DFT results

| Compound | Space group | Case | expt. | Functional | Remark | Result |
|---|---|---|---|---|---|---|
| Ti3S3Se2Te | No. 146 | +3.6% axial strain along [0001] at fixed cross-section | - | r2SCAN+D3(BJ) | without LO-TO splitting | highest zone-center phonon 363 cm⁻¹ |
| cubic BaSnO3 | Pm-3m | - | volume 13.87 Å³/atom (diffraction) | DFT (PBEsol) | - | volume 14.1 Å³ per atom |
| CsSnH | Ama2 | - | - | HSE06 hybrid DFT | - | calculated band gap 1.08 eV |
| Au2LiSbS4 | No. 82 | - | - | SOGGA11 | - | lowest optical phonon at the zone centre (negative if imaginary) -40.85 cm⁻¹ |
| PdNbHf | No. 129 | - | - | r2SCAN meta-GGA | - | volume 18.1 Å³ per atom |
| GaAgHf | No. 38 | - | - | PET-OMat-S (machine-learned potential) | - | formation energy -0.26 eV per atom |
| MgCd4Se5 | I-4 | - | - | HSE06 hybrid DFT | - | highest zone-centre vibration of the computed cell 272.3 cm⁻¹ |
| Na2Ga2SeTe3 | C2 | - | - | SevenNet-l3i5 (machine-learned potential) | - | lowest optical phonon at the zone centre (negative if imaginary) 31.62 cm⁻¹ |
| Sn4GeSi3 | R3m | +2.25% shear strain between [1-100] and [0001] | - | SevenNet-l3i5 (machine-learned potential) | - | energy relative to the unstrained cell 0.556 meV/atom; shear stress 0.269 GPa |
| Ti2Pt2GeSn | No. 160 | - | - | r2SCAN meta-GGA | - | volume 18.7 Å³ per atom |
| Cd2Be4S5Se | R3m | - | - | HSE06 hybrid DFT | - | density 3.817 g/cm³; mean distance to the nearest neighbour 2.163 Å; lattice constant a 3.676 Å; lattice constant c 55.78 Å; mean distance from the Be site to its 4 nearest neighbours 2.189 Å |
| PtNbHf2 | No. 225 | - | - | DFT (PBEsol) | - | density of states within about 0.2 eV of the Fermi level 1.035 states/eV per atom; mean Fermi velocity 2.865 10⁵ m/s; shear modulus (Hill average) 69.56 GPa; Young's modulus (Hill average) 183.9 GPa; elastic constant C11 270.9 GPa; elastic constant C12 123.1 GPa |
| In2Au5Ag | No. 139 | - | - | DFT (PBEsol) | - | formation energy -0.12 eV per atom |
| Au2RhLa | No. 139 | - | - | HSE06 hybrid DFT | - | bulk modulus 119 GPa |
| TlAg2NaCl6 | No. 146 | - | - | r2SCAN meta-GGA | - | density 4.363 g/cm³; mean distance to the nearest neighbour 2.641 Å; lattice constant a 6.854 Å; lattice constant c 18.41 Å; mean distance from the Tl site to its 6 nearest neighbours 2.624 Å |
| Cu5Au2Ag | No. 65 | - | - | SCAN | doubtful: it includes the strain energy of another functional's geometry | energy of mixing from Au3Cu5 and Ag3Cu5 in the Cmmm structure -23.61 meV/atom |
| Al2GaBAs4 | Pmm2 | - | - | r2SCAN+rVV10 | - | hole mass (harmonic mean over directions) 0.208 m_e |
| L12 Ir3Nb | - | +2% [110] uniaxial strain | - | r2SCAN meta-GGA | without LO-TO splitting | highest zone-center phonon 173 cm⁻¹ |
| Pt3TeSSe4 | No. 156 | - | - | HSE06+D3(BJ) | doubtful: it relaxed to a cell whose proportions differ from the given one's by over 8% | formation energy -0.46 eV per atom |
| LaSbS2F2 | No. 31 | - | - | optB88-vdW | - | volume 19.2 Å³ per atom |
| In6Te3SeS2 | No. 1 | - | - | r2SCAN+D3(BJ) | - | hole mass (harmonic mean over directions) 0.296 m_e; highest zone-centre vibration of the computed cell 263.0 cm⁻¹; energy of mixing from In2TeSe and In2TeS in the Cm structure -0.191 meV/atom |
| TiNb2HfN2 | No. 6 | - | - | r2SCAN meta-GGA | - | formation energy -1.23 eV per atom |
| Sn3GaCa4Ba4 | No. 1 | - | - | PET-OMAD-S (machine-learned potential) | - | volume 36.5 Å³ per atom |
| V6IrNi | Pm-3 | - | - | DFT (PBEsol) | - | formation energy -0.33 eV per atom |